Calculated properties

Task: estimate the DFT-HSE06 result for Ti3AlN2 MAX phase.
Answer: near-Fermi-level density of states (DOS, window half-width ≈ 0.4 eV) 0.361 states/eV per atom

Task: estimate the PET-OMat-S (machine-learned potential) result for Al5As4Sb [I-4m2].
Answer: V/N 24.8 Å³ per atom

Q: What does PET-OMat-S (machine-learned potential) give for L10 ZnPt [P4/mmm, no. 123]?
A: The V/N is 14.6 Å³ per atom.
In the lab, ZnPt (P4/mmm) shows a volume of 14.40 Å³/atom (diffraction).

Task: estimate the DFT-r2SCAN result for V5Mo2 [I4/mmm, no. 139].
Answer: lowest Γ-point phonon frequency excluding acoustic modes (imaginary reported as negative) 28.27 1/cm

Task: estimate the DFT-HSE06 result for Pd3Ge [I4/mcm, no. 140].
Answer: near-Fermi-level density of states (DOS, window half-width ≈ 0.4 eV) 0.190 states/eV per atom

Task: estimate the DFT-PBEsol result for Zn4AsPN6 [Cm, no. 8] (remark: without LO-TO splitting).
Answer: highest optical phonon frequency at Γ 936 1/cm

Q: What does DFT-r2SCAN give for MgYNO [Pmc21]?
A: The formation energy per atom is -2.30 eV atom⁻¹.

Q: What does revTPSS give for PbGe3 [Cmcm, no. 63] (remark: doubtful: it includes the strain energy of another functional's geometry)?
A: The formation energy per atom is 0.20 eV atom⁻¹.

Task: estimate the PET-OMat-S (machine-learned potential) result for Ca2PtRh3 [R-3m, no. 166].
Answer: lowest Γ-point phonon frequency excluding acoustic modes (imaginary reported as negative) 86.34 1/cm

Task: estimate the DFT-PBEsol result for CrCu3 [Pm-3m].
Answer: near-Fermi-level density of states (DOS, window half-width ≈ 0.4 eV) 0.510 states/eV per atom, Voigt–Reuss–Hill shear modulus 43.90 GPa, Young's modulus (Voigt–Reuss–Hill average) 119.9 GPa, frequency of the highest optical mode at Γ in the computed cell 268.5 1/cm, highest spin magnetic moment among all atomic sites 3.276 Bohr magnetons and Hill-averaged Poisson ratio 0.366

Task: estimate the PET-OMAD-S (machine-learned potential) result for Pd3Mg2In [P-3m1, no. 164].
Answer: bulk modulus K 109 GPa

Task: estimate the DFT-r2SCAN result for cubic perovskite BaMoO3 [Pm-3m] (+3.6% biaxial strain in the (001) plane, other dimensions held).
Answer: near-Fermi-level density of states (DOS, window half-width ≈ 0.2 eV) 0.438 states/eV per atom, ΔE vs. the undeformed cell 42.02 meV/atom and average in-plane stress (tensile positive) 13.06 GPa

Q: What does r²SCAN+D3(BJ) give for Ga3NPSb [P3m1, no. 156]?
A: The near-Fermi-level density of states (DOS, window half-width ≈ 0.2 eV) is 0.145 states/eV per atom.

Q: What does r²SCAN+D3(BJ) give for CdAl4As4Se [R3m, no. 160]?
A: The CBM effective mass is 0.34 m_e.

Q: What does DFT-r2SCAN give for ordered KSe0.5S0.5 [P63mc, no. 186] (+3% biaxial strain in the (0001) plane)?
A: The a-axis length is 5.315 Å, the length of lattice vector c is 10.86 Å, the density ρ is 2.364 g/cm3, the ⟨dNN⟩ is 2.812 Å, the shortest S–neighbor distance in the first coordination shell is 2.291 Å and the d_max from S to its first coordination shell is 2.291 Å.

Task: estimate the HISS result for Ni2CuAl3 [Cmmm, no. 65].
Answer: V/N 12.0 Å³ per atom

Task: estimate the PET-OMAD-S (machine-learned potential) result for Au2In3Ag [R3m, no. 160].
Answer: formation energy per atom -0.16 eV atom⁻¹

Q: What does SevenNet-0 (machine-learned potential) give for LaCu2InO4 [P-3m1, no. 164] (-1.5% biaxial strain in the (0001) plane) (remark: without LO-TO splitting)?
A: The highest optical phonon frequency at Γ is 751 1/cm.

Q: What does DFT-PBEsol give for BeO [F-43m, no. 216] (+1.5% biaxial strain in the (001) plane)?
A: The orientationally averaged refractive index in the long-wavelength limit is 1.772 and the extraordinary minus ordinary refractive index is -0.004.
Experiment gives unstrained BeO (P63mc) a size of the birefringence of 0.014 (single crystal). Experiment gives unstrained BeO (bromellite (wurtzite type), P63mc) a refractive index of 1.719 (at 589 nm).

Q: What does WC give for YNiAl2 [P4/mmm, no. 123] (remark: doubtful: it includes the strain energy of another functional's geometry)?
A: The ΔE_mix vs. Pm-3m YAl and Pm-3m NiAl is 235.4 meV/atom.

Task: estimate the r²SCAN+SOC result for HfMo3Ga2C2 [P3m1, no. 156].
Answer: near-Fermi-level density of states (DOS, window half-width ≈ 0.2 eV) 0.426 states/eV per atom

Task: estimate the MACE-MPA-0 (machine-learned potential) result for Mn2N [P63/mmc, no. 194] (+3.6% biaxial strain in the (0001) plane, other dimensions held) (remark: without LO-TO splitting).
Answer: highest optical phonon frequency at Γ 403 1/cm

Q: What does DFT-HSE06 give for MgCd2ZnS4 [Pm]?
A: The V/N is 23.3 Å³ per atom.

Q: What does DFT-PBEsol give for CdCN2 [R-3m, no. 166] (remark: doubtful: two programs disagree under PBEsol)?
A: The 300 K lattice thermal conductivity (LTC) transverse to the c axis is 5.587 W/m·K.